When Al1 Ca1 O6 Sr1 Ta1 (I-4, No. 82) is calculated with HSE06 hybrid DFT, the calculated smallest direct gap is 5.48 eV. We ran HSE06 hybrid DFT on Ba3Al2Te6 (R-3c) and found that its calculated smallest direct gap is 2.62 eV and its calculated density is 4.60 g/cm3. When monoclinic Sm$_{2}$O$_{3}$ is calculated with r²SCANh (remark: 4f levels left out), the calculated smallest direct gap is 5.23 eV. In experiments on Sm2O3 (B-form, C2/m), the optical gap is 5.04 eV (film, 298 K, UV absorption edge). When Al2 N6 W3 (P6$_{3}$22, No. 182) is calculated with HSE06 hybrid DFT, the calculated smallest direct gap is 1.94 eV and the calculated fundamental gap including spin–orbit effects is 1.14 eV. We ran HSE06 hybrid DFT on Ac1 O4 Ta1 (Cmc2$_{1}$, No. 36) and found that its calculated smallest direct gap is 4.93 eV, its calculated fundamental gap including spin–orbit effects is 4.75 eV, its calculated density is 9.20 g/cm3 and its energy relative to competing phases is -79 meV per atom. When Cs1 H3 O4 Ti1 (R-3m, No. 166) is calculated with HSEsol, the calculated smallest direct gap is 6.58 eV, the calculated fundamental gap including spin–orbit effects is 6.54 eV, the calculated density is 3.10 g/cm3 and the energy relative to competing phases is 46 meV per atom. When kyanite (Al$_{2}$SiO$_{5}$) is calculated with HSE06 hybrid DFT, the calculated smallest direct gap is 7.89 eV. Experimentally, it has a band gap of 9.4 eV (kyanite, 300 K, normal-incidence specular reflectance). When Bi1 Cu1 Se2 (Pnma, No. 62) is calculated with r2SCAN meta-GGA, the calculated smallest direct gap is 0.70 eV. When cubic BAs (F-43m) is calculated with HSE06 hybrid DFT, the calculated smallest direct gap is 4.10 eV and the calculated fundamental gap including spin–orbit effects is 1.76 eV. Experiment gives it a smallest direct gap of 4.12 eV (zinc blende, 300 K, spectroscopic ellipsometry) and a band gap of 1.82 eV (cubic (zinc blende), single crystal, 300 K, UV-visible absorption). When Ga1 N1 O1 Zn1 (Pmn2$_{1}$, No. 31) is calculated with HSE06 hybrid DFT, the calculated smallest direct gap is 2.72 eV and the calculated fundamental gap including spin–orbit effects is 2.72 eV. We ran HSE06 hybrid DFT on Au1 In1 Th1 (F-43m, No. 216) and found that its calculated smallest direct gap is 0.34 eV and its calculated fundamental gap including spin–orbit effects is 0.28 eV. When La1 Na1 O16 Zr7 (R3, No. 146) is calculated with r2SCAN meta-GGA, the calculated smallest direct gap is 4.67 eV. When B1 N1 O1 Sr1 (P-1, No. 2) is calculated with HSE06 hybrid DFT, the calculated smallest direct gap is 4.73 eV, the calculated fundamental gap including spin–orbit effects is 4.72 eV, the calculated density is 4.15 g/cm3 and the energy relative to competing phases is 5 meV per atom. We ran HSE06 hybrid DFT on ordered InW$_{1.5}$Mo$_{1.5}$S$_{3}$ (P-6, No. 174) and found that its calculated smallest direct gap is 0.60 eV. We ran HSE06 hybrid DFT on TlAlS2 (I-42d) and found that its calculated smallest direct gap is 3.26 eV and its calculated fundamental gap including spin–orbit effects is 2.66 eV. We ran HSE06 hybrid DFT on Bi2 Cd1 S4 (Fd-3m, No. 227) and found that its calculated smallest direct gap is 2.50 eV.